DFT results

[r2SCAN] wolframite-type ScTaO4 (remark: without LO-TO splitting): highest-frequency Γ mode without LO–TO splitting = 831 cm⁻¹
[SevenNet-l3i5 (machine-learned potential)] Ti2RhPtGa2 in P-6m2 (remark: without LO-TO splitting): highest-frequency Γ mode without LO–TO splitting = 235 cm⁻¹
[vdW-DF-C09] moncheite (PtTe2) (remark: without LO-TO splitting): highest-frequency Γ mode without LO–TO splitting = 166 cm⁻¹
[PET-MAD-S 1.6 (machine-learned potential)] V4AuSiC2 in P-6m2 (remark: without LO-TO splitting): highest-frequency Γ mode without LO–TO splitting = 681 cm⁻¹
[PBEsol] calcite-type MgCO3 (remark: without LO-TO splitting): highest-frequency Γ mode without LO–TO splitting = 1448 cm⁻¹; vs expt.: highest zone-centre phonon 1446 cm⁻¹ (single crystal, Raman)
[PBEsol] Cu2SnTe3 in Imm2, biaxially strained by +1.6% in the (001) plane, cell otherwise fixed (remark: without LO-TO splitting): highest-frequency Γ mode without LO–TO splitting = 174 cm⁻¹
[r2SCAN] Mg2Zn3S3Te2 in R3m (remark: without LO-TO splitting): highest-frequency Γ mode without LO–TO splitting = 390 cm⁻¹
[HSE12s] NbPtSi2 in P4/nmm (remark: without LO-TO splitting): highest-frequency Γ mode without LO–TO splitting = 370 cm⁻¹
[PBEsol] Ti5NbCN5 in P3m1 (remark: without LO-TO splitting): highest-frequency Γ mode without LO–TO splitting = 674 cm⁻¹
[r2SCAN] CaYAgS3 in C2/m (remark: without LO-TO splitting): highest-frequency Γ mode without LO–TO splitting = 323 cm⁻¹
[PBEsol] Ge7C in Amm2, (001) plane strained biaxially by -0.8% (remark: without LO-TO splitting): highest-frequency Γ mode without LO–TO splitting = 530 cm⁻¹
[r2SCAN] InSnF5 in Immm, (001) plane strained biaxially by +0.75% (remark: without LO-TO splitting): highest-frequency Γ mode without LO–TO splitting = 576 cm⁻¹
[LDA] PbCdSSe in P6_3mc (remark: without LO-TO splitting): highest-frequency Γ mode without LO–TO splitting = 287 cm⁻¹
[r2SCAN] Nb2Se5 in C2/c (remark: without LO-TO splitting): highest-frequency Γ mode without LO–TO splitting = 296 cm⁻¹
[PET-OMat-S (machine-learned potential)] Heusler MnCo2Si, (001) plane strained biaxially by -0.5% (remark: without LO-TO splitting): highest-frequency Γ mode without LO–TO splitting = 307 cm⁻¹
[LDA] Sc2NbB6 in P6/mmm (remark: without LO-TO splitting): highest-frequency Γ mode without LO–TO splitting = 854 cm⁻¹
[HSE06] Ga2S2Se in Cc, (001) plane strained biaxially by -2% (remark: without LO-TO splitting): highest-frequency Γ mode without LO–TO splitting = 406 cm⁻¹
[PET-OMat-S (machine-learned potential)] Y4AuZn2Al in R-3m (remark: without LO-TO splitting): highest-frequency Γ mode without LO–TO splitting = 235 cm⁻¹
[r2SCAN+rVV10] GeAs2S2Te2 in R3m (remark: without LO-TO splitting): highest-frequency Γ mode without LO–TO splitting = 274 cm⁻¹
[Tersoff (force field)] 2H-Si0.5Ge0.5, external pressure of 1 GPa (remark: without LO-TO splitting): highest-frequency Γ mode without LO–TO splitting = 453 cm⁻¹; vs expt.: Si0.5Ge0.5 (diamond-type random alloy, Fd-3m): highest zone-centre phonon 490 cm⁻¹ (film, 300 K, Raman scattering)
[SevenNet-0 (machine-learned potential)] ZnO in P3m1 (remark: without LO-TO splitting): highest-frequency Γ mode without LO–TO splitting = 528 cm⁻¹; vs expt.: ZnO (P63mc): highest zone-centre phonon 552 cm⁻¹ (the silent B1 mode, at 10 K, by inelastic neutron scattering, on a single crystal)
[CHGNet 0.3.0 (machine-learned potential)] ordered GaP0.25Sb0.75 in Cm, (001) plane strained biaxially by -1.6% (remark: without LO-TO splitting): highest-frequency Γ mode without LO–TO splitting = 249 cm⁻¹
[PBEsol] RbFeO6Cl in P312 (remark: without LO-TO splitting): highest-frequency Γ mode without LO–TO splitting = 783 cm⁻¹
[PET-MAD-S 1.6 (machine-learned potential)] SrAl2S4 in I422 (remark: without LO-TO splitting): highest-frequency Γ mode without LO–TO splitting = 519 cm⁻¹
[PBEsol] Cs2SeCl4Br2 in I4/mmm, biaxially strained by +3% in the (001) plane, cell otherwise fixed (remark: without LO-TO splitting): highest-frequency Γ mode without LO–TO splitting = 259 cm⁻¹
[r2SCAN] ordered Mg0.375Cd0.125Zn0.5S in P3m1 (remark: without LO-TO splitting): highest-frequency Γ mode without LO–TO splitting = 421 cm⁻¹
[r2SCAN] CuInTe2 in I-42d, (110) plane strained biaxially by -1% (remark: without LO-TO splitting): highest-frequency Γ mode without LO–TO splitting = 174 cm⁻¹
[PBEsol] MgNbCuNi in F-43m (remark: without LO-TO splitting): highest-frequency Γ mode without LO–TO splitting = 314 cm⁻¹
[PBEsol] Mg3Zn2S3Se2 in R3m, at 1 GPa (remark: without LO-TO splitting): highest-frequency Γ mode without LO–TO splitting = 388 cm⁻¹
[MACE-MPA-0 (machine-learned potential)] CoPt2Ni in P4/mmm (remark: without LO-TO splitting): highest-frequency Γ mode without LO–TO splitting = 211 cm⁻¹
[PBEsol] ordered Mg4.5Cd0.5In in P-3m1 (remark: without LO-TO splitting): highest-frequency Γ mode without LO–TO splitting = 261 cm⁻¹
[SevenNet-0 (machine-learned potential)] Ba4Au in Pm-3m (remark: without LO-TO splitting): highest-frequency Γ mode without LO–TO splitting = 98 cm⁻¹